Calculated properties

Within DFT (r2SCAN), MnCo2 [P-3m1] (at 7.5 GPa) is found to have a computed band gap of 0.00 eV.

Within HSE06@PBE, wurtzite ZnTe [P63mc] is found to have a computed band gap of 2.12 eV. Experiment gives ZnTe (P63mc) a band gap of 2.3 eV (nanostructure, micro-photoluminescence of single nanowires at room temperature).

beta-gallium selenide [P6<sub>3</sub>/mmc, No. 194] (under biaxial strain of -0.75% in the (0001) plane) was studied in r²SCAN0, where its computed band gap equals 2.74 eV. Measurements on unstrained GaSe (P63/mmc) find a band gap of 2.0 eV.

Within DFT (r2SCAN), zinc-blende GeSn (at a pressure of 1.5 GPa) is found to have a computed band gap of 0.00 eV.

Within DFT (PBEsol), Pd2Ni2GeSi3 [Pm] (+1.5% biaxial strain in the (010) plane) is found to have a computed band gap of 0.00 eV.

BO<sub>4</sub>Sb [P6<sub>4</sub>22, No. 181] was studied in PBEsol+D3, where its computed band gap equals 1.91 eV.

hexagonal rubidium antimonide (-3% uniaxial deformation along [1-100]) was studied in DFT (r2SCAN), where its computed band gap equals 0.44 eV. In the lab, unstrained Rb3Sb (β, Fm-3m) shows a band gap of 1.0 eV.

Cd<sub>5</sub>S<sub>2</sub>Se<sub>2</sub>Te [I-4m2, No. 119] was studied in PBEsol+D3, where its computed band gap equals 0.37 eV.